DFT (r2SCAN) predicts that ZrPtSi (Pnma, orthorhombic) has an a-axis length of 6.632 Å, a b-axis lattice constant of 3.912 Å, a c-axis length of 7.564 Å, a theoretical density of 10.64 g/cc, an avg. NN distance rNN of 2.578 Å and a shortest Pt–X distance (X in the first shell) of 2.484 Å. Experimentally, it has a = 6.597, b = 3.902, c = 7.539 Å (quoted from experiment, on the paper's own axes).
DFT (r2SCAN) predicts that CdSnZn2Te4 (I-4, tetragonal) (+0.75% equibiaxial strain in (001)) has a V/N of 34.2 A^3/atom.
DFT (r2SCAN) predicts that HfNb2Sn (P2_1/m, monoclinic) has a mean density of states in a window of roughly ±0.2 eV centred on EF of 0.804 states/eV per atom.
SOGGA11-X gives Tl2SnH5F (I4mm, tetragonal) a strong-absorption onset (α = 10 μm⁻¹) of 5.269 eV, a reflectivity R(λ = 589 nm) of 11.58 %, a n at 589 nm of 2.032, an extinction coefficient at 589 nm of 0.000, a n at 193 nm of 2.631 and an extinction coefficient at 193 nm of 0.802.
hybrid DFT (HSE06) predicts that RbBrF (I4/mmm) has a computed energy gap of 3.66 eV.
DFT (PBEsol) predicts that Hg2TlAlCl4 (Cm, monoclinic) has a Debye temperature (elastic) of 83.17 K.
DFT (r2SCAN) predicts that Hg3AsCl3 (Pm, monoclinic) has a directionally averaged hole effective mass (harmonic mean) of 0.155 mₑ.
hybrid DFT (HSE06) predicts that Rh2Cu3 (R-3m, rhombohedral) (remark: without LO-TO splitting) has an ω_max(Γ) of 239 cm^-1.
OFR2 gives YRh2P2 (P4/nmm) a mean density of states in a window of roughly ±0.2 eV centred on EF of 0.504 states/eV per atom.
r²SCANh gives Li2Al2SiS6 (Cc, monoclinic) a computed energy gap of 4.09 eV.
DFT (PBEsol) gives Tl4MnSnF12 (R-3m, rhombohedral) (+1% biaxial strain in (0001), no Poisson relaxation) (remark: doubtful) an electron band mass of 7.95 mₑ.
DFT (r2SCAN) gives Pt4NiAg (P4/mmm, tetragonal) (nonmagnetic calculation) a mean density of states in a window of roughly ±0.4 eV centred on EF of 1.155 states/eV per atom and a relative energy E_rel (FM-initialized state taken as zero) of 208.3 meV per Ni atom.
DFT (r2SCAN) predicts that ordered In0.6Al0.4P (C2/m, monoclinic) (+1.2% equibiaxial strain in (001)) has a V/N of 19.2 A^3/atom.
DFT-LDA predicts that V3Pd2Pt (P4/mmm, tetragonal) (uniaxial [110] strain of +2.4%, laterally clamped) has a computed energy gap of 0.00 eV.
RPA@r²SCAN gives In2Mg2O5 (P-3m1, trigonal) a formation energy of -2.20 eV/atom.
MVS predicts that ordered Mg0.4Zn0.6S (Imm2, orthorhombic) (+1% [010] uniaxial strain) has an electron band mass of 0.25 mₑ.
r²SCAN+rVV10 predicts that WSn2Se6 (P-6m2, hexagonal) has a V/N of 25.0 A^3/atom.
MACE-MPA-0 (machine-learned potential) predicts that Au5PbGe (P4/mmm) has a formation energy of 0.03 eV/atom.
DFT (PBEsol) predicts that Au2CuSn (R3m, rhombohedral) has a V/N of 18.5 A^3/atom.
RPA@r²SCAN gives Ti2MnIr2NiAl2 (P-4m2) (remark: doubtful: it includes the strain energy of another functional's geometry) a formation energy of -0.80 eV/atom.
HISS predicts that Mn3Si (trimanganese silicide) (Pm-3n, cubic) (remark: doubtful) has a V/N of 16.0 A^3/atom. In experiments on Mn3Si (Fm-3m), the volume is 11.67 Å³/atom (diffraction).
DFT (r2SCAN) gives γ-titanium monoaluminide (+1.5% [110] uniaxial strain) (remark: without LO-TO splitting) an ω_max(Γ) of 316 cm^-1.
GAM predicts that MnRh3O8 (R-3m) (remark: doubtful) has a net magnetic moment μ of 0.01 μB/atom.
DFT (r2SCAN) predicts that MnCoGe (I4mm) (remark: doubtful: it relaxed to a cell whose proportions differ from the given one's by over 8%) has a V/N of 13.2 A^3/atom.